With HSE06, we obtain for Fe7Ga (space group No. 139) ((110) plane strained biaxially by +1.5%) a density of states within about 0.2 eV of the Fermi level of 0.385 states/eV per atom, a spin polarisation near the Fermi level of -39.19 %, a largest spin moment on one atom of 3.102 μB, an energy relative to the unstrained cell of -2.324 meV/atom and a mean in-plane stress, positive in tension of -0.832 GPa.

With PBEsol, we obtain for CaFe2Si2 (space group No. 139) (under uniaxial strain of +2% in the [100] direction, other dimensions fixed) a density of states within about 0.2 eV of the Fermi level of 0.862 states/eV per atom, a spin polarisation near the Fermi level of -42.78 %, a largest spin moment on one atom of 0.683 μB, an energy relative to the unstrained cell of 4.085 meV/atom and a uniaxial stress, positive in tension of 4.140 GPa.

With LDA, we obtain for NbSi (space group No. 221) a density of states within about 0.2 eV of the Fermi level of 0.793 states/eV per atom and a mean Fermi velocity of 4.773 10⁵ m/s.

Calculations on RuAl (space group No. 99) with r²SCAN yield a density of states within about 0.2 eV of the Fermi level of 0.667 states/eV per atom.

With MS0, we obtain for MgNi3Ag2 (space group P-3m1) (on the lattice of MgPd3Ag2) a density of states within about 0.2 eV of the Fermi level of 0.993 states/eV per atom.

Calculations on GeSn6C (space group No. 156) (under biaxial strain of +2.4% in the (0001) plane, other dimensions fixed) with HSE03 yield a density of states within about 0.2 eV of the Fermi level of 0.224 states/eV per atom, an energy relative to the unstrained cell of 11.33 meV/atom and a mean in-plane stress, positive in tension of 2.478 GPa.

Calculations on La2NiP2 (space group No. 139) ((100) plane strained biaxially by +3%) with MS2 yield a density of states within about 0.2 eV of the Fermi level of 0.268 states/eV per atom.

Calculations on Nb3C2 (space group No. 167) (keeping the Zr3C2 lattice) with PBEsol yield a density of states within about 0.2 eV of the Fermi level of 0.635 states/eV per atom.

Calculations on LaYPdGa (space group No. 38) with r²SCAN yield a density of states within about 0.2 eV of the Fermi level of 0.699 states/eV per atom, a mean Fermi velocity of 3.166 10⁵ m/s, a Drude plasma energy (mean over directions) of 2.927 eV and a resistivity times mean free path, ρλ (mean over directions) of 21.39 10⁻¹⁶ Ω m².

Calculations on SrMgIn2Zn2 (space group No. 164) (keeping the SrMgAg2Zn2 lattice) with LDA yield a density of states within about 0.2 eV of the Fermi level of 0.377 states/eV per atom.

With mBEEF, we obtain for Cu3AsS4 (space group No. 215) (under biaxial strain of +3% in the (111) plane, other dimensions fixed) a density of states within about 0.2 eV of the Fermi level of 0.410 states/eV per atom, an energy relative to the unstrained cell of 16.38 meV/atom and a mean in-plane stress, positive in tension of 5.414 GPa.

Calculations on Ta (space group Im-3m) (+1.2% uniaxial strain along [111]) with PBEsol yield a density of states within about 0.2 eV of the Fermi level of 1.344 states/eV per atom, a mean Fermi velocity of 5.990 10⁵ m/s, a Drude plasma energy (mean over directions) of 9.059 eV, a Drude plasma energy (in the basal plane) of 9.064 eV, a Drude plasma energy (along c) of 9.048 eV and a resistivity times mean free path, ρλ (mean over directions) of 4.127 10⁻¹⁶ Ω m². Experimentally, unstrained Ta (Im-3m) has a plasma energy of 7.2 eV (295 K, Drude fit) and a plasma energy of 6.2 eV.